DFT results

Cr3Si-type V$_3$Ge was studied in PBE+D3, where its net magnetization equals 0.00 μB/atom.

Measurements on NiCO3 (R-3c) find a volume of 8.98 Å³/atom (diffraction). Within BEEF-vdW, NiCO3 (R-3c) is found to have an average volume per atom of 9.4 Å^3/atom.

Measurements on CaSi2O5 (C2/c) find a = 6.342 Å (single crystal, single-crystal X-ray diffraction at room pressure, on the paper's own axes). titanite-type CaSi2O5 (C2/c) was studied in HSE06, where its lattice parameter a equals 6.369 Å, its lattice constant b equals 8.381 Å, its lattice parameter c equals 6.575 Å and its interaxial angle β equals 113.62 degrees.

In experiments on ScAl (Pm-3m), a = 3.45 Å (CsCl type, 298 K). B2 ScAl (Pm$\bar{3}$m) was studied in AM05, where its lattice parameter a equals 3.346 Å.

Experiment gives BN (F-43m) a volume of 5.91 Å³/atom (diffraction). Within r2SCAN, boron nitride (F$\bar{4}$3m) is found to have an average volume per atom of 5.9 Å^3/atom.

In the lab, SiP (Cmc21) shows a band gap of 1.71 eV. orthorhombic silicon phosphide (geometry optimized at the r²SCAN+rVV10 level) was studied in an optimally tuned hybrid, where its calculated electronic band gap equals 1.98 eV.

Experimentally, LuFeO3 (Pnma) has an optical gap of 2.06 eV (orthorhombic perovskite, powder, direct-transition Tauc fit, UV-vis absorbance). orthorhombic LuFeO$_3$ was studied in r2SCANh, where its calculated electronic band gap equals 3.11 eV.

monoclinic zirconia (P2$_1$/c) was studied in MS2, where its C$_{33}$ equals 235 GPa, its C$_{44}$ equals 83.2 GPa and its C$_{66}$ equals 128 GPa.

As measured, Cu3CdTi4O12 (Im-3) has a = 7.384 Å (ceramic). Cu$_3$CdTi$_4$O$_{12}$ (Im$\bar{3}$) was studied in revPBE+D3, where its lattice parameter a equals 7.402 Å.

Experimentally, CaF2 (Fm-3m) has a formation enthalpy of -1219.6 kJ/mol, or -4.2134 eV/atom (fluorite, 298 K). Within optB88-vdW, CaF2 (Fm-3m) is found to have an E$_f$ of -4.20 eV/atom.

Within LC-ωPBE, Ca$_5$(BO$_3$)$_3$F (Cm) (geometry optimized with r2SCAN) is found to have a calculated electronic band gap of 11.60 eV.

Measurements on MoPt (Pmma) find a = 4.475, b = 2.729, c = 4.914 Å (on the paper's own axes). MoPt (Pmma) was studied in PBEsol, where its lattice parameter a equals 4.454 Å, its lattice constant b equals 2.718 Å and its lattice parameter c equals 4.914 Å.

In experiments on Cs2HgSn3Se8 (P212121), the band gap is 1.96 eV (orthorhombic). Cs$_2$HgSn$_3$Se$_8$ (P2$_1$2$_1$2$_1$) was studied in HSE06, where its calculated E$_g$^dir equals 2.19 eV.

B19 TiPd was studied in r2SCAN+D3, where its local spin moment on Ti equals 0.67 Bohr magnetons.

Measurements on GdScS3 (Pnma) find a band gap of 2.1 eV (optical band gap). GdScS$_3$ (Pnma) was studied in RPBE, where its calculated electronic band gap equals 1.23 eV.

Measurements on FeSi (P213) find a shear modulus of 116.5 GPa (ultrasonic interferometry with synchrotron X-rays), a Young's modulus of 310 GPa, a C11 of 316.7 GPa (single crystal, 300 K) and a C12 of 113 GPa (single crystal, 300 K). Within vdW-DF3-opt2, epsilon-FeSi (P213) is found to have an isotropic modulus of rigidity of 144 GPa, a polycrystalline Young's modulus E of 355 GPa, a Poisson's ratio (polycrystalline average) of 0.233, a C$_{11}$ of 390 GPa, a C$_{12}$ of 138 GPa and a C$_{13}$ of 138 GPa.

Experiment gives Zn3P2 (P42/nmc) a = 8.11, c = 11.47 Å (Zn3P2 type). Within r2SCAN+D3, α-Zn3P2 (P42/nmc) is found to have a lattice parameter a of 7.978 Å and a lattice parameter c of 11.257 Å.

Within PBE, Ta$_5$Ge$_3$ (I4/mcm) is found to have an average volume per atom of 16.8 Å^3/atom.

Experiment gives CuGaTe2 (I-42d) a Young's modulus of 60.4 GPa (chalcopyrite, ultrasound). chalcopyrite copper gallium telluride (I$\bar{4}$2d) was studied in SCAN, where its isotropic modulus of rigidity equals 28.9 GPa, its polycrystalline Young's modulus E equals 73.7 GPa, its Poisson's ratio (polycrystalline average) equals 0.275, its C$_{11}$ equals 80.5 GPa, its C$_{12}$ equals 42.3 GPa and its C$_{13}$ equals 41.4 GPa.

Within HSE06+D3, Rh$_2$VSn (I4/mmm) is found to have an E$_f$ of -0.84 eV/atom.

In the lab, CaAl2 (Fd-3m) shows a formation enthalpy of -100 kJ/mol. C15 CaAl2 (Fd-3m) was studied in MS2, where its E$_f$ equals -0.32 eV/atom.

inverse perovskite lithium barium fluoride (geometry optimized with r2SCAN) was studied in r2SCAN with spin-orbit coupling, by independent particles and with the shift to HSE06's gap, where its clamped-ion dielectric permittivity ε(∞) equals 2.43.

Experimentally, Ba2BiInSe5 (Cmc21) has an optical gap of 1.4 eV (powder, 298 K, diffuse reflectance). Ba$_2$BiInSe$_5$ (Cmc2$_1$) (geometry optimized at the r²SCAN+rVV10 level) was studied in B3LYP, where its calculated electronic band gap equals 2.10 eV.

In the lab, Sr2MgSi2O7 (P-421m) shows an optical gap of 7.0 eV (roughly, between 10 K and room temperature, from the excitation spectra of Eu²⁺). Within PBE0, Sr-åkermanite (strontium magnesium disilicate) is found to have a calculated electronic band gap of 7.05 eV.

La$_{10}$OSe$_{14}$ (I4$_1$/acd) was studied in PBE0, where its calculated electronic band gap equals 2.97 eV.

When KPb2Cl5 (P21/c) is measured, the band gap is 4.79 eV (monoclinic). KPb2Cl5 (P21/c) (on the r2SCAN+rVV10 structure) was studied in G0W0@PBE (remark: it relaxed far from the starting structure), where its calculated electronic band gap equals 5.34 eV.

Experiment gives CuCl2 (C2/m) a = 6.904, b = 3.3, c = 6.824 Å (298 K, powder X-ray diffraction, on the paper's own axes). tolbachite (copper(II) chloride) was studied in PBEsol, where its lattice parameter a equals 6.937 Å, its lattice constant b equals 3.257 Å, its lattice parameter c equals 7.004 Å and its interaxial angle β equals 122.17 degrees.

Experiment gives Sc5Sn3 (P63/mcm) a volume of 22.85 Å³/atom (diffraction). Within r2SCAN, Sc5Sn3 (P63/mcm) is found to have an average volume per atom of 23.4 Å^3/atom.

Measurements on CrH (P63/mmc) find a = 2.719, c = 4.433 Å (powder, 8 K, neutron diffraction). hexagonal CrH (P63/mmc) was studied in revPBE, where its lattice parameter a equals 2.685 Å and its lattice parameter c equals 4.363 Å.

Within optB88-vdW, BaTiSi3O9 (P-6c2) is found to have a C$_{33}$ of 210 GPa, a C$_{44}$ of 54.9 GPa and a C$_{66}$ of 59.6 GPa.

As measured, NiAl (Pm-3m) has a volume of 11.96 Å³/atom (diffraction). B2 nickel monoaluminide (Pm$\bar{3}$m) was studied in r2SCAN, at 300 K with vibrations, where its average volume per atom equals 11.9 Å^3/atom.

Within r2SCAN+D4, MnGeO3 (Pbca) is found to have a calculated electronic band gap of 1.15 eV.